Calculated properties

r2SCAN0 run on scheelite LaNbO4 finished: calculated largest eigenvalue gap in the neighborhood of the Fermi level = 6.879 eV, calculated occupied-unoccupied gap = 6.879 eV; vs experiment: LaNbO4 (monoclinic fergusonite, C2/c): band gap = 4.35 eV (powder, UV-vis diffuse reflectance)
HISS run on Y2CI2, sheet finished: calculated largest eigenvalue gap in the neighborhood of the Fermi level = 1.546 eV, calculated occupied-unoccupied gap = 1.546 eV
HSE06 run on ordered CdS0.2Se0.6Te0.2 (Cm, #8), neutral antisite sulfur on the selenium sublattice (site 2 of 3), vs. pure elements, 30 atoms/cell finished: formation energy E_f = 0.03 eV
PBEsol run on Ba2InZn(110) surface (Fm-3m, #225), 11.6 Å thick film finished: density of states N(E) averaged over approximately EF ± 0.2 eV = 0.873 states/eV per atom
PBEsol run on ordered Ba0.5Sr1.5CuSi2O7 (Cm, #8) finished: bulk elastic modulus = 92 GPa
MS-PBEl run on Br2CaHg(11-20) surface (R-3m, #166), 10.4 Å thick film (remark: doubtful: it includes the strain energy of another functional's geometry) finished: surface energy σ = 0.20 J/m2
r2SCAN run on AsCa2CdSb (Cmc2_1, #36) finished: harmonic average of the effective mass of holes over crystal directions = 0.423 m0
HSE12 run on AgCNO (P2_1/m, #11) finished: calculated band gap Eg = 4.90 eV
r2SCAN run on AlCaCu (P31m, #157) finished: cell parameter a = 7.022 Å, lattice parameter c = 4.175 Å
r2SCAN run on La2Sc4Ge3O2 (I4/mmm), (101) surface, 12.6 Å film finished: surface energy σ = 1.22 J/m2
r2SCAN+D3(BJ)+SOC run on Ag3InMg2 (Cmmm, #65) (remark: doubtful: it includes the strain energy of another functional's geometry) finished: formation energy from the elements = -0.18 eV atom⁻¹
vdW-DF3-opt1 run on TaTi(001) surface (P4/nmm, #129), 12.9 Å thick film finished: work function Φ = 3.53 eV